DFT results

hexagonal Ag-Al compound AgAl (P-6m2, #187), neutral aluminum on the silver site, aluminum-rich, 36 atoms/cell / LDA / E<sub>f</sub> 0.67 eV
monoclinic In<sub>2</sub>Si<sub>2</sub>O<sub>7</sub> (C2/m, #12), (110)-oriented surface, 15.7 Å thin film / PET-MAD-S 1.6 (machine-learned potential) / γ<sub>surf</sub> 1.02 J/m²
Ir4Al3Ga (Im-3m) / PBE (remark: doubtful: it includes the strain energy of another functional's geometry) / energy relative to the composition-weighted average of IrGa and IrAl in their Pm-3m forms 9.457 meV/atom
tetragonal Pb<sub>2</sub>SSe (P4/nmm, #129), neutral vacancy on the sulfur sublattice, 32-atom host supercell, chemical potentials taken from the elemental phases / r2SCAN (remark: doubtful: it includes the strain energy of another functional's geometry) / E<sub>f</sub> 2.57 eV
cristobalite-type BPO<sub>4</sub>, neutral vacancy on the oxygen sublattice, 30-atom host supercell, chemical potentials taken from the elemental phases / PBEsol / E<sub>f</sub> 4.59 eV
monoclinic Sn<sub>3</sub>GeSi<sub>2</sub>N<sub>8</sub> (Pm, #6) / MACE-MPA-0 (machine-learned potential) / cell volume per atom 13.8 Å³/atom
orthorhombic CuSe<sub>2</sub> (copper selenide) (Pnnm, #58), (010)-oriented surface, 18.7 Å thin film / PBE / electron work function 5.07 eV
hexagonal Ge (P6<sub>3</sub>/mmc, #194), (10-11)-oriented surface, 9.3 Å thin film / SCAN (remark: doubtful: it includes the strain energy of another functional's geometry) / γ<sub>surf</sub> 0.40 J/m² [observed: Ge (Fd-3m): surface energy 1.06 J/m² ({111} implied)]
monoclinic HfTiN<sub>2</sub> (hafnium titanium nitride) (P2/m, #10) / PET-OMat-S (machine-learned potential) / Hill shear modulus 142.5 GPa / Young's modulus E in the Hill approximation 359.9 GPa / ν (Hill average) 0.263 / longitudinal sound velocity v<sub>l</sub> (polycrystalline) 6.715 km/s / polycrystalline transverse sound velocity 3.808 km/s / Debye temperature from elastic wave velocities 571.2 K
chalcopyrite CuAlS<sub>2</sub>, (110)-oriented surface, 5.6 Å thin film / r2SCAN / electron affinity χ 4.51 eV
hexagonal PbS (lead sulfide) (P6<sub>3</sub>mc, #186), (11-20)-oriented surface, 8.2 Å thin film / LAK / electron affinity χ 3.16 eV [observed: PbS (Fm-3m): electron affinity 4.6 eV (300 K)]
3R-MoS2 (R3m) / LDA / cell volume per atom 16.9 Å³/atom [observed: volume 17.68 Å³/atom (diffraction)]
IrO2 (P42/mnm), (001) surface, 4.7 Å film / SevenNet-0 (machine-learned potential) / γ<sub>surf</sub> 1.81 J/m²
monoclinic In<sub>4</sub>Al<sub>2</sub>As<sub>5</sub>Sb (Cm, #8), neutral vacancy on the arsenic sublattice (site 4 of 5), cell size N<sub>atoms</sub> = 36 / r2SCAN / average outward breathing displacement of the defect's nearest neighbours -0.200 Å / maximum host-atom displacement 0.444 Å
cubic Cs<sub>2</sub>SeBr<sub>6</sub> (Fm-3m, #225) / HSE06@PBE / calculated minimum direct band gap 2.907 eV
orthorhombic CrTaO<sub>4</sub> (chromium tantalum oxide) (Cmmm, #65) / PBE / magnetization M 0.50 μB per atom